Simulation summary

When CsKNaSb (P-3m1) (-1.5% [11-20] uniaxial strain) is calculated with DD-r2SCANH, the computed minimum direct energy gap is 1.405 eV.

We ran HSE06 on AgO4TaTl2 (Cm) (lattice parameters set to KTl2TaO4 values) and found that its computed minimum direct energy gap is 3.904 eV.

When KNaAg2Se2 (P-3m1) is calculated with M05-2X, the computed minimum direct energy gap is 3.509 eV.

We ran HSE06 on P2PbZn (I-42d) and found that its computed minimum direct energy gap is 0.529 eV.

We ran HSE06 on CrVO4-type aluminum phosphate and found that its computed minimum direct energy gap is 7.353 eV.

When CFN2Y (Cmcm) is calculated with LDA, the computed minimum direct energy gap is 2.641 eV.

When O4Sc2Zn (R3m) is calculated with AM05+U, the computed minimum direct energy gap is 3.384 eV.

When BN (Fmm2) (at 1 GPa) is calculated with evGW0@r2SCAN, the computed minimum direct energy gap is 6.649 eV. As measured, BN (hexagonal (layered), P63/mmc) has a smallest direct gap of 6.42 eV (film, 300 K, photocurrent excitation spectroscopy).

We ran r2SCAN+D3(BJ) on FS3SbSe2 (P1) and found that its computed minimum direct energy gap is 0.920 eV.

We ran B1WC on MgNb2S6 (C2/m) and found that its computed minimum direct energy gap is 2.230 eV.

We ran HISS on As3Ba3In2P (C2) (4 GPa) and found that its computed minimum direct energy gap is 1.774 eV.

When Al2BP2As (P3m1) (-1% biaxial strain in the (10-10) plane) is calculated with GW (G0W0 from r2SCAN), the computed minimum direct energy gap is 2.204 eV.